First-principles data

compound  symmetry  case  functional  remark  result  expt.
SnPtS₂Se₂  P3m1, No. 156  bismuth replacing platinum (site 2 of 2), 25% Bi  DFT-LDA  doubtful  net spin magnetisation per cell 0.256 μB; maximum local spin moment 0.118 μB  -
Cd2ZnTe3  P3m1  Ga substituting for Zn, 1 in 4  SevenNet-l3i5+D3(BJ) (machine-learned potential)  -  substitution energy 0.29 eV  -
CuMgS₂  C2/m, No. 12  -  GGA-PBEsol  -  N(E) within ~0.2 eV of E_F 0.416 states/eV per atom; average Fermi velocity 4.575 10⁵ m/s  -
WMoIrCo₂Cu₃  Pm, No. 6  -  GGA-PBEsol  -  volume 12.5 Å³ per atom  -
Ge₂InSbTe₅  P3m1, No. 156  neutral oxygen interstitial, 36-atom cell  rVV10  -  max. displacement of host atoms 1.052 Å  -
Mn₂PAsS₆  -  neutral vacant sulfur site (next to 1 P) in a sheet, 30-atom cell, from the pure elements  GGA-PBE  -  E_form 0.73 eV  -
FeNiB  Ima2, No. 46  (010) slab, 7.5 Å film  GGA-PBEsol  -  workfunction 4.03 eV  -
lead tetrafluoride  I4/mmm, No. 139  2D slab, 3 layers  PBE+D3(BJ)  -  cleaving energy 0.27 J m⁻²  -
InCu₃O₂  R3̄m, No. 166  (0001) slab, 13.1 Å film  PBE+U  doubtful: it includes the strain energy of another functional's geometry  surface energy σ 0.18 J m⁻²  -
Zn4TeSe3  P-43m  -  SevenNet-0 (machine-learned potential)  -  enthalpy of formation -0.65 eV atom⁻¹  -
BaPtSi₃  I4mm, No. 107  -  r²SCAN  -  N(E) within ~0.2 eV of E_F 0.317 states/eV per atom  -
Fe₄Pt₅Ni₇  Cmm2, No. 35  iridium replacing platinum (site 4 of 4), 20% Ir  r2SCAN+rVV10  -  N(E) within ~0.4 eV of E_F 0.578 states/eV per atom; near-E_F spin polarization -43.63 %; maximum local spin moment 3.362 μB  -
TiMoN₂  P6̄m2, No. 187  neutral oxygen interstitial, 36-atom cell, from the pure elements  GGA-PBE  -  E_form 2.85 eV  -
Li₂TaNbO₆  Amm2, No. 38  (010) slab, 9.8 Å film  GGA-PBEsol  -  valence band maximum below the vacuum level 7.59 eV  -
Ga₂AlAs₃  P3m1, No. 156  (112̄0) slab, 6.1 Å film  PBE+D4  doubtful: it includes the strain energy of another functional's geometry  surface energy σ 0.92 J m⁻²  -
TaNbO₅  P2/m, No. 10  hydrogen replacing oxygen (site 2 of 6), 1 in 20  GGA-PBEsol  -  net spin magnetisation per cell 1 μB; maximum local spin moment 0.110 μB  -
beta-lithium sulfate  -  -  SevenNet-0 (machine-learned potential)  -  volume 12.3 Å³ per atom  volume = 11.70 Å³/atom (diffraction)
InGaB₆N₄P₄  Cm, No. 8  -  r²SCAN  -  volume 11.7 Å³ per atom  -
GeCSn14  F-43m  -  DFT-LDA  -  N(E) within ~0.4 eV of E_F 0.254 states/eV per atom  -
manganese phosphide  Pnma, No. 62  (001) slab, 11.6 Å film  r²SCAN  doubtful: it includes the strain energy of another functional's geometry  surface energy σ 2.43 J m⁻²  -
lithium fluoride  -  (110) slab, 4.3 Å film  HSE06@PBE  -  calculated energy band gap 7.65 eV  bulk LiF (Fm-3m): band gap = 13.7 eV (single crystal, direct)
Mn2AlSb  P21  (100) surface, 9.9 Å film  GGA-PBE  -  average nearest-neighbor distance 2.557 Å; slab thickness between the outermost nuclei 8.871 Å; minimum atomic pair distance r_min 2.503 Å  -
Sc4MgZnO8  F-43m  -  GGA-PBEsol  -  incompressibility 158 GPa  -
Fe₃NiB₄  Pm, No. 6  -  GGA-PBEsol  -  net magnetization 0.28 Bohr magnetons per atom  -
gamma-TiCu  P4/nmm  (001) surface, 11.7 Å film  rev-vdW-DF2  -  workfunction 3.84 eV  -
ZnCd₂Sn₃O₆  Cm, No. 8  -  SevenNet-l3i5+D3(BJ) (machine-learned potential)  -  enthalpy of formation -1.18 eV atom⁻¹  -
SiS2  -  (110) film, about 10 Å thick  GGA-PBEsol  -  E_vac − E_CBM 4.33 eV  -
WMoS2Te2  Cm  sheet, 2 layers  HSE06@PBE  -  calculated min. direct gap 1.634 eV  -
rhombohedral antimony selenide  -  neutral vacant selenium site (3-fold site), 35-atom cell  PBE+D3  -  calculated largest E_g near the Fermi energy 0.231 eV; calculated gap between the highest occupied and lowest unoccupied levels 0.231 eV  undoped Sb2Se3 (phase not stated): band gap = 1.18 eV (direct)
HZO  Cmmm, No. 65  (100) slab, 6.8 Å film  GGA-PBE  -  surface energy σ 0.78 J m⁻²  -
NaLiNb2N4  P2/m  -  SCAN  -  ΔE_mix vs. R3̄m NaNbN₂ and R3̄m LiNbN₂ 20.90 meV per atom  -
RbO3Br  R3m  (11-20) surface, 12.3 Å film  WC  doubtful: it includes the strain energy of another functional's geometry  surface energy σ 0.15 J m⁻²  -